First-principles data

rocksalt NbC in Fm-3m, no. 225 by DFT-PBE -> DOS within ~0.2 eV of EF 0.371 states/eV per atom, average Fermi velocity 8.037 10⁵ m/s
tetragonal Mo2B in I4/mcm, -1% biaxial strain in the (001) plane by MACE-MPA-0 (machine-learned potential) -> average volume per atom 11.9 Å3/atom; vs expt.: unstrained Mo2B (I4/mcm): volume = 12.15 Å³/atom (diffraction)
TaRuS4 in P21/c, at 5 GPa by DFT (LDA) -> DOS within ~0.4 eV of EF 0.495 states/eV per atom
ordered NbAs0.5P0.5 in Imm2, no. 44 by DFT-r2SCAN (remark: doubtful: the k-mesh, or the interpolation on it, may be too coarse) -> average Fermi velocity 3.338 10⁵ m/s
zincblende GaAs in F-43m, no. 216, (001)-plane biaxial strain: -1.5% by DFT-r2SCAN (remark: without LO-TO splitting) -> highest phonon wavenumber at q = 0 (without LO–TO splitting) 271 cm-1; vs expt.: unstrained GaAs (F-43m): highest zone-centre phonon = 267.5 cm⁻¹ (zone-centre TO phonon)
Cu3W4 in Fmm2, no. 42 by EAM (force field) (remark: doubtful: it relaxed to a cell whose proportions differ from the given one's by over 8%) -> average volume per atom 15.0 Å3/atom
Sn3GeS4Se4 in P-3m1, no. 164 by PET-OMAD-S+D3(BJ) (machine-learned potential) -> c44 15.86 GPa, VRH Poisson's ratio 0.278
Sc4CuAgAl2 in P4/mmm, +1% biaxial strain in the (001) plane by DFT (LDA) -> ε⊥ (normal to the (001) plane) -1.402 %
Ga5SbP4As2 in Cm, no. 8 by GFN1-xTB (tight binding) (remark: without LO-TO splitting) -> highest phonon wavenumber at q = 0 (without LO–TO splitting) 356 cm-1
Ag2Ni3VO8 in Cc by PBE+U -> net magnetization 0.00 μ_B/atom
Sn2ZrHfS8 in C2/m, no. 12 by DFT-PBE -> average volume per atom 24.2 Å3/atom
CdHgSSe in Pmm2 by Stillinger-Weber (force field) -> average volume per atom 26.4 Å3/atom
ordered Ge0.25Si0.75O2 in C2, no. 5 by PBE+D3 -> average electron effective mass 0.60 m₀
PbSnAg5O6 in P312, no. 149 by DFT-r2SCAN -> average volume per atom 14.7 Å3/atom
MgCd5S3Te3 in Pm, +3.6% biaxial strain in the (001) plane by DFT-PBE -> lattice parameter along the a axis 7.877 Å, cell parameter along the b axis 4.565 Å, length of lattice vector c 10.45 Å, crystal density 4.710 g cm⁻³, average nearest-neighbour interatomic distance 2.646 Å, shortest center-to-vertex distance in the Mg coordination polyhedron 2.485 Å
α-WO3 in P4/nmm, no. 129, -3% equibiaxial strain in (001), other strain components zero by DFT-PBEsol (remark: doubtful) -> hole effective mass (harmonic mean over directions) 1.556 m₀, strain energy Es 45.84 meV atom⁻¹
TiZrHfN3 in Imm2, no. 44 by DFT-PBEsol -> DOS within ~0.2 eV of EF 0.377 states/eV per atom
alpha-BiB3O6, (100)-plane biaxial strain: +2.25% by DFT-PBE -> lowest optical-branch frequency at the BZ center (negative for an imaginary mode) 103.3 cm-1
PbCsClBr2 in P4/mmm, no. 123 by DFT (LDA) -> average electron effective mass 0.22 m₀
ordered Al0.75Ga0.25P in P-43m, no. 215 by PET-OMat-S (machine-learned potential) -> average volume per atom 20.9 Å3/atom
B20 NiSi in P213 by WC -> DOS within ~0.2 eV of EF 0.334 states/eV per atom
In2Ga2PAs3 in Cm, no. 8 by DFT-PBEsol -> crystal density 5.242 g cm⁻³, average nearest-neighbour interatomic distance 2.478 Å, lattice parameter along the a axis 13.72 Å, cell parameter along the b axis 4.112 Å, length of lattice vector c 7.123 Å, lattice parameter β (conventional cell) 99.96 degrees
GeGa2Te4, nanosheet by DFT-PBE -> DOS within ~0.2 eV of EF 0.215 states/eV per atom
SnGe3O8 in C2/m, on the lattice of SnSi3O8 by SCAN -> calculated lowest direct bandgap 3.472 eV